PBE run on alpha-quartz SiO2 (P3221), +1.6% biaxial strain in the (0001) plane, other dimensions held finished: strain energy per atom = 1.172 meV atom⁻¹, average in-plane normal stress (+ tensile, − compressive) = 1.216 GPa
rSCAN run on rhombohedral GeSe (remark: doubtful: it relaxed to a cell whose proportions differ from the given one's by over 8%) finished: average volume per atom = 23.5 A^3/atom; vs lab value: GeSe (Pnma): volume = 22.91 Å³/atom (diffraction)
PBE+D3(BJ) run on NaS2 (P-3m1) finished: near-Fermi-level density of states (DOS, window half-width ≈ 0.2 eV) = 0.805 states/eV per atom, Fermi-surface average of vF = 3.566 10⁵ m/s, ΔE (vs. I-42d phase) = 812.8 meV atom⁻¹
r²SCAN run on orthorhombic molybdenum tin sulfide MoSnS4 (Cmmm), under 1 GPa pressure finished: average volume per atom = 20.9 A^3/atom
MACE-MPA-0 (machine-learned potential) run on Ba2HfO4 (I4/mmm), at 8 GPa (remark: without LO-TO splitting) finished: highest optical phonon frequency at Γ = 574 cm-1
PBE+D3(BJ) run on rhombohedral ordered Sb2Se0.5Te2.5 (R-3m), (001) plane strained biaxially by -2.25% finished: strain energy per atom = 7.484 meV atom⁻¹, average in-plane normal stress (+ tensile, − compressive) = -1.712 GPa
r²SCAN run on AgAu4Pd (P-6m2), at 9 GPa (remark: doubtful) finished: near-Fermi-level density of states (DOS, window half-width ≈ 0.2 eV) = 0.302 states/eV per atom
MACE-MPA-0 (machine-learned potential) run on cubic beryllium germanide Be2Ge (Fm-3m), (110) plane strained biaxially by +2.25% finished: lowest zone-center optical phonon frequency (negative if imaginary) = 254.8 cm-1
PBE run on monoclinic ordered Sn0.2Ge0.1Si0.7 (Cm) finished: me* = 0.26 mₑ
PBE run on monoclinic GeNiPt3Si3 (Pm), under 16 GPa pressure finished: lattice parameter along the a axis = 5.422 Å, b lattice parameter = 3.496 Å, unit-cell parameter c = 5.839 Å, theoretical density = 12.02 g/cm3, average nearest-neighbor distance = 2.354 Å
vdW-DF-cx run on rhombohedral ordered In1.5Ga0.5O3 (R3), uniaxial strain ∥ [0001]: +1.2% finished: calculated min. direct gap = 1.153 eV
SCAN run on CdZn2O3 (Cm), +3.6% biaxial strain in the (001) plane finished: calculated min. direct gap = 0.435 eV
HSEsol run on monoclinic scandium gallium aluminum oxide Sc2GaAlO6 (Cm) finished: calculated band gap Eg = 5.55 eV
PBEsol run on monoclinic Ta-Ti-Re compound TaTiRe2 (P2/m), (001) plane strained biaxially by -0.5% finished: near-Fermi-level density of states (DOS, window half-width ≈ 0.2 eV) = 0.511 states/eV per atom, strain energy per atom = 1.020 meV atom⁻¹, average in-plane normal stress (+ tensile, − compressive) = -2.217 GPa
HSE06@PBE run on InAlS3 (P63/mmc), +0.5% uniaxial strain along [11-20] finished: calculated min. direct gap = 2.203 eV
MACE-MPA-0+D3(BJ) (machine-learned potential) run on tetragonal yttrium aluminum oxide YAlO3 (I4/mcm), under 16 GPa pressure finished: average volume per atom = 9.4 A^3/atom; vs lab value: YAlO3 (P63/mmc) at ambient pressure: volume = 12.34 Å³/atom (diffraction)
rev-vdW-DF2 run on tetragonal magnesium oxide MgO (P4/mmm) finished: theoretical density = 2.082 g/cm3, average nearest-neighbor distance = 1.992 Å, lattice parameter along the a axis = 2.818 Å, unit-cell parameter c = 4.049 Å, mean bond length between the Mg site and its 4 nearest neighbours = 1.992 Å; vs lab value: MgO (periclase, Fm-3m): density = 3.58 g/cm³ (298 K)
PBEsol run on tetragonal indium tin telluride InSnTe2 (P4/mmm), (001) plane strained biaxially by +1% (remark: without LO-TO splitting) finished: highest optical phonon frequency at Γ = 106 cm-1
EAM (force field) run on Mg2Pb (Fm-3m), +1.5% biaxial strain in the (001) plane, other dimensions held (remark: without LO-TO splitting) finished: highest optical phonon frequency at Γ = 149 cm-1
SevenNet-l3i5 (machine-learned potential) run on tetragonal Cd5S2SeTe2 (I-4m2), uniaxial strain ∥ [001]: +2.4% finished: average volume per atom = 30.9 A^3/atom
mBJ run on monoclinic zinc lead tin oxide ZnPbSn2O6 (Cm) finished: calculated band gap Eg = 3.20 eV
PET-OMat-S (machine-learned potential) run on Ga6AlSb7 (R3m) finished: bulk modulus B = 46 GPa
LDA run on trigonal S3SeTiW (P3m1), (0001) plane strained biaxially by +1.5% (remark: doubtful) finished: near-Fermi-level density of states (DOS, window half-width ≈ 0.2 eV) = 0.295 states/eV per atom
PBE run on HfZr3O8 (Pmm2), +0.5% biaxial strain in the (010) plane finished: strain energy per atom = 0.420 meV atom⁻¹, average in-plane normal stress (+ tensile, − compressive) = 1.164 GPa